Calculated properties

Task: estimate the rev-vdW-DF2 result for tetragonal beryllium selenide (P4/nmm, tetragonal).
Answer: D_calc 3.95 g/cc
As measured, BeSe (sphalerite, F-43m) has a density of 4.315 g/cm³.

Q: What does DD-r2SCANH with spin-orbit coupling give for cubic Ba2MgF6 (Fm-3m, cubic)?
A: The calculated band gap is 11.6 eV.

Q: What does r2SCAN+rVV10 give for UNBr (P4/nmm)?
A: The maximum magnetic moment on an individual atom is 1.68 μB and the saturation magnetization is 0.00 T.

Q: What does DFT (r2SCAN) give for rhombohedral KHoO2 (R-3m, rhombohedral) (remark: 4f moments left out)?
A: The magnetic moment per atom is 0.0 μB per atom.

Task: estimate the hybrid DFT (HSE06) result for BaIBr (P3m1).
Answer: calculated band gap 4.9 eV
When BaIBr (Pnma) is measured, the band gap is 5.58 eV (measured exciton peak).

Q: What does DFT (r2SCAN) give for hexagonal LiIr (P-6m2, hexagonal)?
A: The K0 is 157 GPa.

Task: estimate the r2SCAN+U result for trigonal Li3Ag2FeCl8 (P-3m1, trigonal).
Answer: formation energy per atom -1.3 eV/atom

Q: What does r2SCAN+U+rVV10 give for monoclinic KCr2F5 (P2_1/m, monoclinic)?
A: The volume per atom is 15 Å3/atom.

Task: estimate the DFT (r2SCAN) result for orthorhombic Y3Co2Si3 (Cmcm, orthorhombic) (nonmagnetic calculation).
Answer: D_calc 5.38 g/cc, cohesive energy (E_coh) 5.18 eV/atom and density of states at the Fermi energy 0.62 per eV per atom

Q: What does DFT (r2SCAN) give for trigonal Lu5Os3Ir8B2 (P3m1, trigonal) (remark: the magnetic order is undecided)?
A: The magnetic moment per atom is 0.0 μB per atom.

Task: estimate the r2SCAN+D4 result for monoclinic S3Cl (C2/m, monoclinic).
Answer: D_calc 2.05 g/cc and decomposition energy (negative if stable) 116 meV per atom

Task: estimate the DFT (r2SCAN) result for MgNi2RuB2 (P6222) (no spin).
Answer: D_calc 6.91 g/cc, cohesive energy (E_coh) 5.28 eV/atom and density of states at the Fermi energy 0.716 per eV per atom

Task: estimate the DFT (r2SCAN) result for orthorhombic Fe5CoP3 (Amm2, orthorhombic).
Answer: maximum magnetic moment on an individual atom 2.56 μB, saturation magnetization 1.00 T and min(E_non-FM) − EFM 34 meV per magnetic atom

Task: estimate the DFT (r2SCAN) result for cubic TiTc2Si (Fm-3m, cubic).
Answer: G 93 GPa and Young's modulus of elasticity 248 GPa

Q: What does DFT (r2SCAN) give for cubic NaRuO2 (Fd-3m, cubic)?
A: The formation energy per atom is -1.3 eV/atom.

Task: estimate the r2SCAN+rVV10 result for Mg2Fe2O5 (Cmcm).
Answer: maximum magnetic moment on an individual atom 3.80 μB, saturation magnetization 0.00 T and min(E_non-FM) − EFM -78 meV per magnetic atom

Q: What does DFT (r2SCAN) give for Ca3PN (Pm-3m)?
A: The K0 is 69 GPa.

Q: What does r2SCAN+rVV10 give for orthorhombic CrTiO4 (Cmmm, orthorhombic)?
A: The density of states at the Fermi energy is 0.11 per eV per atom.

Task: estimate the r2SCAN+rVV10 result for monoclinic CsRb2KS4 (C2, monoclinic).
Answer: calculated band gap 2.3 eV

Q: What does r2SCAN+U+rVV10 give for rhombohedral bismuth iron oxide?
A: The calculated direct gap Eg^dir is 2.66 eV.

Q: What does DFT (r2SCAN) give for HfO2 (P63/mmc)?
A: The D_calc is 4.36 g/cc, the decomposition energy (negative if stable) is 257 meV per atom and the cohesive energy (E_coh) is 7.56 eV/atom.
In experiments on HfO2 (phase not stated), the density is 10.01 g/cm³ and the cohesive energy is 7.815 eV per atom (heats of formation).

Q: What does r2SCAN+U+rVV10 give for GaWCl6 (P21/m)?
A: The magnetic moment per atom is 0.0 μB per atom.

Q: What does derived from a Pourbaix diagram (r2SCAN, with tabulated energies of ions and oxides) give for hexagonal TlMo3Se3 (P6_3/m, hexagonal)?
A: The worst-case Pourbaix instability ΔG_pbx normalised per molybdenum atom (pH = 0, E = −0.2 to 0.2 V) is 0.83 eV.

Q: What does DFT (r2SCAN) give for tetragonal CaYIr4Ge4 (P4/mmm, tetragonal)?
A: The formation energy per atom is -0.8 eV/atom.